DFT (PBEsol) gives orthorhombic Ca2SiAl [Cmcm] a ΔEf of -0.39 eV/atom.

r2SCAN meta-GGA gives tetragonal gallium orthovanadate [I-4] an incompressibility of 9 GPa.

r2SCAN meta-GGA predicts that SiGe7 [Pmm2] (remark: without LO-TO splitting) has a highest optical phonon frequency at Γ of 395 1/cm.

DFT (PBEsol) gives rhombohedral ordered In0.25Al0.75P [R3m] (remark: doubtful) a lattice thermal conductivity in the c direction at 300 K of 13.17 W/m·K.

MACE-MPA-0+D3(BJ) (machine-learned potential) gives tetragonal Zn4Se2STe [I-42m] a C44 of 38.92 GPa, a max. Γ phonon freq. (computed cell) of 295.0 1/cm, an enthalpy of mixing ΔH_mix from the I-42m end members Zn4Se3Te and Zn4S3Te of -7.053 meV atom⁻¹, a Poisson's ratio (Voigt–Reuss–Hill average) of 0.321, a longitudinal sound velocity vl (polycrystalline) of 4.333 km/s and a vt (polycrystal) of 2.227 km/s.

WC predicts that zinc-blende beryllium monoxide (under an applied pressure of 8 GPa) has a volume of 6.6 Å^3/atom. In the lab, BeO (P63mc) at ambient pressure shows a volume of 6.90 Å³/atom (diffraction).

r2SCAN meta-GGA predicts that tetragonal TaCo2Al [P4/mmm] has a DOS within ~0.2 eV of EF of 0.642 states/eV per atom, a ⟨vF⟩ of 4.137 10⁵ m/s, a polycrystalline shear modulus in the Voigt-Reuss-Hill approximation of 102.9 GPa, a Young's modulus E in the Hill approximation of 266.8 GPa, a C11 of 340.0 GPa and a C12 of 160.7 GPa.

DFT (PBEsol) gives monoclinic AgGaSe2O8 [C2/m] (remark: doubtful) a direction-averaged hole mass mh (harmonic mean) of 3.243 m_0.

PBE0+SOC predicts that tetragonal RbIn4I5 [I4/m] has a volume of 45.1 Å^3/atom.

r²SCAN+D3(BJ) gives triclinic N4I3BrCl4 [P-1] an electron band mass of 2.13 m_0.

N12 gives CuPtSn8 [C222] a DOS within ~0.4 eV of EF of 0.395 states/eV per atom and an enthalpy of mixing ΔH_mix from the Ccce end members PtSn4 and CuSn4 of 4.464 meV atom⁻¹.

MACE-MPA-0+D3(BJ) (machine-learned potential) predicts that Li4CuNCl2 [Immm] has a polycrystalline shear modulus in the Voigt-Reuss-Hill approximation of 23.09 GPa, a Young's modulus E in the Hill approximation of 57.80 GPa, a max. Γ phonon freq. (computed cell) of 780.6 1/cm, a Poisson's ratio (Voigt–Reuss–Hill average) of 0.252, a longitudinal sound velocity vl (polycrystalline) of 5.345 km/s and a vt (polycrystal) of 3.080 km/s.

r²SCAN+rVV10 predicts that monoclinic SnGeTi2O6 [Pm] has a ΔEf of -2.48 eV/atom.

r2SCAN meta-GGA gives orthorhombic Mg2GaGe [Amm2] an electron-phonon coupling constant λ of 0.242 and an electron mean free path (EMFP) at 300 K of 20.66 nm.

DSH predicts that Li5PS [P4/mmm] (+1.6% uniaxial strain along [001]) has a calculated min. direct gap of 3.430 eV.

r2SCAN meta-GGA predicts that trigonal In2Ga2NSb3 [P3m1] (keeping the In2Al2NSb3 lattice) (remark: without LO-TO splitting) has a highest optical phonon frequency at Γ of 504 1/cm.

r2SCAN meta-GGA predicts that monoclinic La2CuAl3 [Cm] has an average La-site bond length (16 nearest neighbors) of 3.449 Å.

DFT-LDA gives orthorhombic Al2BiSbO8 [Cmmm] a vt (polycrystal) of 4.078 km/s and a Debye temperature (elastic) of 618.2 K.

DFT (PBEsol) predicts that orthorhombic Rb2PdF2Cl2 [Pmm2] has a lowest zone-center optical phonon frequency (negative if imaginary) of 64.50 1/cm, an average high-frequency dielectric constant of 2.636 and a directionally averaged long-wavelength refractive index of 1.624.

SevenNet-l3i5 (machine-learned potential) predicts that monoclinic Ag2W3Mo3O16 [C2] has a volume of 12.7 Å^3/atom.

PET-OMat-S (machine-learned potential) predicts that cubic ordered Mg0.75Hg0.25Se [Pm-3m] has a vt (polycrystal) of 2.470 km/s and a Debye temperature (elastic) of 291.6 K.

r2SCAN meta-GGA gives cubic LiMoOsAl [F-43m] ((001) in-plane biaxial strain of -2.4%) a lowest zone-center optical phonon frequency (negative if imaginary) of 186.7 1/cm.

PET-OMat-S (machine-learned potential) predicts that K3CuC4N4 [R3c] has a ΔEf of -0.32 eV/atom.

r2SCAN meta-GGA gives Sn2CuO2Cl2 [C2/m] a net magnetic moment μ of 0.14 Bohr magnetons per atom.